Compound, Symmetry, System, Method, Remark, Result, expt.
orthorhombic tridymite (silicon dioxide), No. 20, -, r²SCAN+rVV10, -, volume 14.3 Å³/atom, volume 15.08 Å³/atom (diffraction)
VWMoRu, No. 216, -, LDA, -, ΔEf -0.06 eV atom⁻¹, -
CaCuN, P42/mmc, -, PET-MAD-S 1.6 (machine-learned potential), without LO-TO splitting, ω_max(Γ) 720 1/cm, -
In4N2PSb, No. 156, "-3% equibiaxial strain in (0001), other strain components zero", r²SCAN, -, avg. in-plane stress (+ = tension) -5.542 GPa, -